DFT results

According to LAK, the tungsten molybdenum oxide WMoO6 in Cmm2, No. 35 (remark: doubtful) has a mean electron effective mass of 0.43 m_e. According to LDA, a freestanding sheet of ZrPtSe2Te2 in Pm, No. 6 (number of layers: 2) (remark: doubtful) has a work function of 5.07 eV. According to r²SCAN, the (10-10) face of EuIn2Bi2 intermetallic in P-3m1, No. 164 (d_slab = 13.9 Å) has a work function of 4.05 eV. At the rev-vdW-DF2 level, GeBi2S2Te2 in R3m (remark: doubtful: the gap is so narrow that the bands may be crossed or inverted) shows a calculated band gap of 0.06 eV. At the revPBE level, the (11-20) surface of InGaNAs in P3m1 (7.4 Å film) (remark: doubtful: it includes the strain energy of another functional's geometry) shows a surface energy of -0.15 J/m2. At the r²SCAN+rVV10 level, CoIr intermetallic in P4/mmm, No. 123 shows a net magnetic moment of 0.76 μB/atom. According to PBE, the (010) surface of FeTeS in Pmn21 (14.6 Å film) (remark: doubtful) has a surface energy of 1.10 J/m2. According to HSE06@PBE, v(O) (q = 0) (site 1 of 5) in LaAs3O9 in C2221, No. 20 (26-atom supercell) has a calculated widest gap near the Fermi level of 3.704 eV and a calculated gap between filled and empty levels of 3.704 eV. According to PW91, Ge2SnSi3N8 in Cm, No. 8 (remark: doubtful: it includes the strain energy of another functional's geometry) has a formation energy of -0.40 eV/atom. At the PBE level, Cl(S) (next to 3 Nb) in niobium tungsten sulfide NbWS4 in P-6m2, No. 187 (doped with 6.25% chlorine) shows a density of states within about 0.4 eV of the Fermi level of 0.278 states/eV per atom. At the PBEsol level, the (1 1 0) face of Fe2Ni intermetallic in Cmme, No. 67 (d_slab = 3.5 Å) shows a net magnetic moment of 2.10 μB/atom. At the PBEsol level, Ta2CAl in R-3m shows a lattice constant a of 3.079 Å, a lattice constant c of 21.10 Å, a density of 11.53 g/cm³, a mean distance to the nearest neighbour of 2.344 Å and a shortest distance between two atoms of 2.158 Å. Experimentally, Ta2CAl (P63/mmc) has a density of 11.46 g/cm³. According to PBEsol, the (10-10) face of 1T-palladium ditelluride (d_slab = 3.5 Å) has an ionization energy of 4.47 eV. According to PBE, the (1 0 0) face of CrGeTe2 in Pnnm, No. 58 (d_slab = 6.8 Å) has a net magnetic moment of 1.00 μB/atom. At the r²SCAN level, Mo(Ta) (site 3 of 3) in tantalum niobium nitride TaNbN2 in P3m1, No. 156 (doped with 11.1% molybdenum) shows a lattice constant a of 2.956 Å, a lattice constant c of 16.84 Å, a mean distance from the doped site to its 6 nearest neighbours of 2.198 Å and a change in volume per atom of -0.278 %. At the RPBE level, the (001) surface of orthorhombic PtSi in Pnma (6.0 Å film) shows a density of states within about 0.2 eV of the Fermi level of 0.524 states/eV per atom. According to PBEsol, the (11-20) face of Si2CGe in P3m1, No. 156 (d_slab = 6.8 Å) has a mean distance to the nearest neighbour of 1.996 Å, a distance between the film's outermost nuclei of 6.788 Å and a shortest distance between two atoms of 1.825 Å. According to r²SCAN, the (0 1 0) face of niobium manganese phosphide NbMnP in Pnma, No. 62 (d_slab = 5.4 Å) has a density of states within about 0.2 eV of the Fermi level of 0.718 states/eV per atom, a spin polarisation near the Fermi level of -0.94 % and a largest spin moment on one atom of 3.493 μB. According to PBEsol, KMnO2 in Pnma has a largest spin moment on one atom of 2.910 μB. At the PBEsol level, Ni in Fm-3m shows a density of states within about 0.4 eV of the Fermi level of 1.522 states/eV per atom, a spin polarisation near the Fermi level of -65.23 % and a largest spin moment on one atom of 0.654 μB. Experimentally, it has an ordered moment of 0.62 μB (for Ni, neutron scattering). According to PBE, Sn(Sb) in FeSb3 (iron triantimonide) in Im-3, No. 204 (1 in every 24 substituted) has a substitution energy of 0.37 eV. At the PBEsol level, a sheet of MoSeTe in P-3m1 (1 layer) (remark: doubtful) shows an electron affinity of 3.58 eV. At the vdW-DF-cx level, the (1 1 0) face of tin germanide SnGe in F-43m, No. 216 (film thickness: 6.5 Å, termination: H) shows a calculated band gap of 0.92 eV. According to SevenNet-0 (machine-learned potential), the (11-20) face of akimotoite (magnesium metasilicate) in R-3, No. 148 (d_slab = 7.1 Å) has a surface energy of 1.26 J/m2.